Calculated properties

PBE0 predicts that wurtzite indium monoantimonide has a computed smallest direct gap of 1.218 eV. As measured, InSb (zincblende, F-43m) has a band gap of 0.17 eV (300 K).
rVV10 predicts that InSbSe₃ (R3m) (+1.5% biaxial strain in the (0001) plane) has a mean electron effective mass of 0.33 electron masses.
PBEsol predicts that InAlP₂ (P4̄m2) (+2% biaxial strain in the (001) plane) has a strain normal to the (001) plane of -2.272 %.
PBE predicts that purple plague (gold dialuminide) has a bulk modulus of 105 GPa.
BLYP gives Na₆S₅O (P31m) (-0.5% biaxial strain in the (0001) plane) a volume of 23.2 Å³ per atom.
r2SCAN predicts that TiMo₇ (C2/m) (-3% uniaxial strain along [001]) has a density of states within about 0.2 eV of the Fermi level of 0.478 states/eV per atom and a uniaxial stress, positive in tension of -8.282 GPa.
EAM (force field) predicts that CsCl-type nickel monoaluminide (+0.8% biaxial strain in the (110) plane) has an energy relative to the unstrained cell of 1.403 meV/atom and a mean in-plane stress, positive in tension of 2.427 GPa.
r²SCAN+D3(BJ) predicts that alpha-argentic fluoride (remark: doubtful) has a lattice constant c of 5.571 Å. As measured, AgF2 (Pbca) has a = 5.101, b = 5.568, c = 5.831 Å (diffraction, on the paper's own axes).
r2SCAN gives Ti₄NbN₅ (R3̄m) (-0.8% uniaxial strain along [0001]) a volume of 9.7 Å³ per atom.
PBE gives CuMoN2 (P63/mmc) a density of states within about 0.2 eV of the Fermi level of 0.673 states/eV per atom, a spin polarisation near the Fermi level of -43.90 % and a largest spin moment on one atom of 0.321 μB.
PBE+D3 predicts that a 2D sheet of BiSbTe₃ (+6% biaxial strain in its plane) (remark: without LO-TO splitting) has a highest zone-center phonon frequency of 141 cm⁻¹.
PET-MAD-S 1.6 (machine-learned potential) gives PbSr₃F₈ (C2/m) a shear modulus (Hill average) of 33.09 GPa, a Young's modulus (Hill average) of 86.45 GPa, a Poisson's ratio (Hill average) of 0.306, a longitudinal speed of sound in a polycrystal of 4.765 km/s, a transverse speed of sound in a polycrystal of 2.518 km/s and an elastic Debye temperature of 329.2 K.